Within PET-MAD-S 1.6+D3(BJ) (machine-learned potential), wurtzite GaN (P63mc) is found to have a polycrystalline shear modulus in the Voigt-Reuss-Hill approximation of 109.9 GPa, an E_VRH of 277.1 GPa, an elastic stiffness coefficient c11 of 352.9 GPa, an elastic stiffness coefficient c12 of 130.3 GPa, an elastic stiffness coefficient c13 of 95.01 GPa and an elastic stiffness coefficient c33 of 387.1 GPa. In experiments on GaN (P63mc), the shear modulus is 118 GPa, the Young's modulus is 295 GPa (nanoindentation), the C11 is 390 GPa (wurtzite), the C12 is 145 GPa (wurtzite), the C13 is 106 GPa (single crystal, 300 K) and the C33 is 379 GPa (wurtzite). Within LDA, Mg2VO4 (Fd-3m) is found to have a polycrystalline shear modulus in the Voigt-Reuss-Hill approximation of 80.24 GPa, an E_VRH of 209.6 GPa, an elastic stiffness coefficient c11 of 269.0 GPa, an elastic stiffness coefficient c12 of 136.0 GPa, an elastic stiffness coefficient c44 of 90.97 GPa and a maximum site-projected spin moment of 0.920 μ_B. Within LDA, wurtzite AlAs (P63mc) is found to have a polycrystalline shear modulus in the Voigt-Reuss-Hill approximation of 41.56 GPa, an E_VRH of 105.1 GPa, an elastic stiffness coefficient c11 of 135.8 GPa, an elastic stiffness coefficient c12 of 50.35 GPa and an elastic stiffness coefficient c13 of 35.87 GPa. Measurements on AlAs (F-43m) find a shear modulus of 44 GPa and a Young's modulus of 116 GPa. rhombohedral Sc2GaAlO6 (R3) was studied in SevenNet-0 (machine-learned potential), where its polycrystalline shear modulus in the Voigt-Reuss-Hill approximation equals 79.72 GPa, its E_VRH equals 208.1 GPa, its elastic stiffness coefficient c11 equals 321.4 GPa, its elastic stiffness coefficient c12 equals 156.6 GPa, its elastic stiffness coefficient c13 equals 106.7 GPa and its elastic stiffness coefficient c33 equals 246.1 GPa. blue gold (AuIn2) was studied in CHGNet 0.3.0 (machine-learned potential), where its polycrystalline shear modulus in the Voigt-Reuss-Hill approximation equals 3.03 GPa, its E_VRH equals 8.88 GPa, its elastic stiffness coefficient c11 equals 45.91 GPa, its elastic stiffness coefficient c12 equals 38.34 GPa, its elastic stiffness coefficient c44 equals 2.62 GPa and its polycrystalline Poisson's ratio ν (Hill average) equals 0.464. orthorhombic Co7Rh (Amm2) was studied in MACE-MPA-0 (machine-learned potential), where its polycrystalline shear modulus in the Voigt-Reuss-Hill approximation equals 94.63 GPa, its E_VRH equals 246.3 GPa, its polycrystalline Poisson's ratio ν (Hill average) equals 0.301, its polycrystalline P-wave velocity equals 5.965 km/s, its isotropic aggregate V_S equals 3.180 km/s and its θ_D from elastic constants equals 469.5 K. trigonal CoRuNiSi6 (P3m1) was studied in MACE-MPA-0 (machine-learned potential), where its polycrystalline shear modulus in the Voigt-Reuss-Hill approximation equals 33.62 GPa, its E_VRH equals 94.54 GPa, its elastic stiffness coefficient c11 equals 210.2 GPa, its elastic stiffness coefficient c12 equals 138.3 GPa, its elastic stiffness coefficient c13 equals 142.0 GPa and its elastic stiffness coefficient c33 equals 251.6 GPa. Within PET-OMAD-S (machine-learned potential), ZnSiN2 (R3m) is found to have a polycrystalline shear modulus in the Voigt-Reuss-Hill approximation of 92.04 GPa, an E_VRH of 236.2 GPa, an elastic stiffness coefficient c11 of 327.4 GPa, an elastic stiffness coefficient c12 of 112.9 GPa, an elastic stiffness coefficient c13 of 97.47 GPa and an elastic stiffness coefficient c33 of 363.5 GPa. tetragonal CuVO2S (P4/mmm) was studied in MACE-MPA-0 (machine-learned potential), where its polycrystalline shear modulus in the Voigt-Reuss-Hill approximation equals 52.12 GPa, its E_VRH equals 135.4 GPa, its elastic stiffness coefficient c11 equals 395.9 GPa, its elastic stiffness coefficient c12 equals 44.31 GPa, its elastic stiffness coefficient c13 equals 29.29 GPa and its elastic stiffness coefficient c33 equals 137.6 GPa. Within GFN1-xTB (tight binding), wurtzite SiGe (P63mc) is found to have a polycrystalline shear modulus in the Voigt-Reuss-Hill approximation of 38.13 GPa, an E_VRH of 97.92 GPa, an elastic stiffness coefficient c11 of 133.2 GPa, an elastic stiffness coefficient c12 of 52.18 GPa, an elastic stiffness coefficient c13 of 39.79 GPa and an elastic stiffness coefficient c33 of 150.8 GPa. Within PET-MAD-S 1.6 (machine-learned potential), orthorhombic Al4PAs3 (Amm2) is found to have a polycrystalline shear modulus in the Voigt-Reuss-Hill approximation of 41.69 GPa, an E_VRH of 104.4 GPa, a polycrystalline Poisson's ratio ν (Hill average) of 0.253, a Vickers hardness predicted by an empirical model of 6.294 GPa, a polycrystalline P-wave velocity of 6.101 km/s and an isotropic aggregate V_S of 3.510 km/s. GaAlNSb (Pmm2) was studied in PET-OMAD-S (machine-learned potential), where its polycrystalline shear modulus in the Voigt-Reuss-Hill approximation equals 33.42 GPa, its E_VRH equals 87.47 GPa, its polycrystalline Poisson's ratio ν (Hill average) equals 0.308, its polycrystalline P-wave velocity equals 4.774 km/s, its isotropic aggregate V_S equals 2.512 km/s and its θ_D from elastic constants equals 317.8 K. Within MACE-MPA-0 (machine-learned potential), cubic SnSiO4 (F-43m) is found to have a polycrystalline shear modulus in the Voigt-Reuss-Hill approximation of 25.42 GPa, an E_VRH of 70.34 GPa, an elastic stiffness coefficient c11 of 117.0 GPa, an elastic stiffness coefficient c12 of 92.67 GPa, an elastic stiffness coefficient c44 of 41.38 GPa and a polycrystalline Poisson's ratio ν (Hill average) of 0.384. rhombohedral Pb7S4Se3 (R3m) was studied in PET-OMat-S (machine-learned potential), where its polycrystalline shear modulus in the Voigt-Reuss-Hill approximation equals 24.59 GPa, its E_VRH equals 62.91 GPa, its energy difference ΔE with respect to the R-3m arrangement having 29% dissimilar-atom pairs equals -0.026 meV atom⁻¹, its polycrystalline Poisson's ratio ν (Hill average) equals 0.279, its polycrystalline P-wave velocity equals 3.248 km/s and its isotropic aggregate V_S equals 1.798 km/s. Within r2SCAN+rVV10, black As (remark: doubtful: it relaxed to a cell whose proportions differ from the given one's by over 8%) is found to have a polycrystalline shear modulus in the Voigt-Reuss-Hill approximation of 18.06 GPa, an E_VRH of 45.54 GPa and a polycrystalline Poisson's ratio ν (Hill average) of 0.261. In experiments on As (R-3m), the Young's modulus is 75.8 GPa. Within PET-OMat-S (machine-learned potential), orthorhombic GaAlNP (Pmc21) is found to have a polycrystalline shear modulus in the Voigt-Reuss-Hill approximation of 68.91 GPa, an E_VRH of 172.1 GPa, a polycrystalline Poisson's ratio ν (Hill average) of 0.249, a Vickers hardness predicted by an empirical model of 10.40 GPa, a polycrystalline P-wave velocity of 7.344 km/s and an isotropic aggregate V_S of 4.247 km/s. Within SevenNet-l3i5 (machine-learned potential), TiTaCSi (R3m) is found to have a polycrystalline shear modulus in the Voigt-Reuss-Hill approximation of 68.70 GPa, an E_VRH of 180.7 GPa, an elastic stiffness coefficient c11 of 241.0 GPa, an elastic stiffness coefficient c12 of 92.92 GPa, an elastic stiffness coefficient c13 of 135.6 GPa and an elastic stiffness coefficient c33 of 269.5 GPa. β-Sn3N4 was studied in PBEsol, where its polycrystalline shear modulus in the Voigt-Reuss-Hill approximation equals 31.36 GPa, its E_VRH equals 86.23 GPa, its energy relative to the P31c phase equals -3.47 meV atom⁻¹, its polycrystalline Poisson's ratio ν (Hill average) equals 0.375, its Vickers hardness predicted by an empirical model equals 4.735 GPa and its polycrystalline P-wave velocity equals 5.156 km/s. In the lab, Sn3N4 (Fd-3m) shows a Vickers hardness of 11 GPa (load 1 N). In the lab, Sn3N4 (γ, spinel, Fd-3m) shows a shear modulus of 64 GPa (nanoindentation). TaNbRu5Co (Immm) was studied in MACE-MPA-0 (machine-learned potential), where its polycrystalline shear modulus in the Voigt-Reuss-Hill approximation equals 102.5 GPa, its E_VRH equals 271.6 GPa, its polycrystalline Poisson's ratio ν (Hill average) equals 0.326, its polycrystalline P-wave velocity equals 5.754 km/s, its isotropic aggregate V_S equals 2.926 km/s and its θ_D from elastic constants equals 400.0 K. Within PET-MAD-S 1.6 (machine-learned potential), Li3Ag (Fm-3m) is found to have a polycrystalline shear modulus in the Voigt-Reuss-Hill approximation of 8.48 GPa, an E_VRH of 22.90 GPa, an elastic stiffness coefficient c11 of 27.83 GPa, an elastic stiffness coefficient c12 of 24.36 GPa, an elastic stiffness coefficient c44 of 20.70 GPa and a polycrystalline Poisson's ratio ν (Hill average) of 0.350. hexagonal GaSc5N6 (P-6m2) was studied in PET-MAD-S 1.6 (machine-learned potential), where its polycrystalline shear modulus in the Voigt-Reuss-Hill approximation equals 70.00 GPa, its E_VRH equals 183.1 GPa, its polycrystalline Poisson's ratio ν (Hill average) equals 0.308, its polycrystalline P-wave velocity equals 7.901 km/s, its isotropic aggregate V_S equals 4.162 km/s and its θ_D from elastic constants equals 589.8 K. Within r²SCAN, trigonal ScCu2AlO4 (P-3m1) is found to have a polycrystalline shear modulus in the Voigt-Reuss-Hill approximation of 60.39 GPa, an E_VRH of 161.3 GPa, an elastic stiffness coefficient c11 of 239.9 GPa, an elastic stiffness coefficient c12 of 83.51 GPa and an elastic stiffness coefficient c13 of 105.2 GPa. monoclinic SnPtS2Se2 (Pm) was studied in PBE+D3(BJ), where its polycrystalline shear modulus in the Voigt-Reuss-Hill approximation equals 28.56 GPa, its E_VRH equals 70.83 GPa and its polycrystalline Poisson's ratio ν (Hill average) equals 0.240. monoclinic ZnIn4GeN6 (Cm) was studied in SevenNet-0 (machine-learned potential), where its polycrystalline shear modulus in the Voigt-Reuss-Hill approximation equals 53.68 GPa and its E_VRH equals 141.0 GPa.